Calculated properties

We ran r2SCAN meta-GGA on Cr3O4(OH)2 (space group Cm) and found that its V/N is 8.6 Å³/atom.
When monoclinic ZnCr<sub>2</sub>O<sub>2</sub>Cl<sub>4</sub> (space group Cm) is calculated with r2SCAN+rVV10 (remark: the magnetic order is undecided), the net spin moment is 0.67 μ_B/atom.
We ran DFT (PBEsol) on rhombohedral Eu<sub>3</sub>(PO<sub>4</sub>)<sub>2</sub> (space group R-3m) and found that its f → unoccupied band transition energy within Hubbard-I is 2.9 eV.
When tetragonal CuAlSiTe<sub>4</sub> (space group I-4) is calculated with HSE06 hybrid DFT, the calculated energy gap is 1.10 eV.
When hexagonal Cs<sub>2</sub>Hg<sub>3</sub>In<sub>3</sub> (space group P-6m2) is calculated with r2SCAN meta-GGA, the net spin moment is 0.00 μ_B/atom.
We ran r2SCAN meta-GGA on tetragonal Sr<sub>2</sub>CuO<sub>2</sub>(CO<sub>3</sub>) (space group P-42<sub>1</sub>m) and found that its ΔE<sub>f</sub> is -2.20 eV atom⁻¹.
When orthorhombic BOF (space group Pmn2<sub>1</sub>) is calculated with r2SCAN, of the electrons alone, the refractive index n is 1.518 and the Δn is 0.095.
We ran r2SCAN meta-GGA on hexagonal GdBeSi (space group P6<sub>3</sub>/mmc) and found that its ΔE<sub>f</sub> is -0.66 eV atom⁻¹.
We ran r2SCAN+rVV10 on cubic Tl<sub>4</sub>MgI<sub>6</sub> (space group Im-3m) and found that its net spin moment is 0.00 μ_B/atom.
Experiment gives LiMnPO4 (Pnma) a volume of 10.81 Å³/atom (diffraction). When tetragonal LiMnPO<sub>4</sub> (space group I-4) is calculated with r2SCAN+U, the V/N is 12.5 Å³/atom.
We ran r2SCAN+rVV10 on trigonal Cs<sub>2</sub>SnAs<sub>2</sub>O<sub>6</sub> (space group P-3m1) and found that its net spin moment is 0.00 μ_B/atom.
When BaCu8P4 (space group I4/m) is calculated with r2SCAN meta-GGA, the net spin moment is 0.00 μ_B/atom.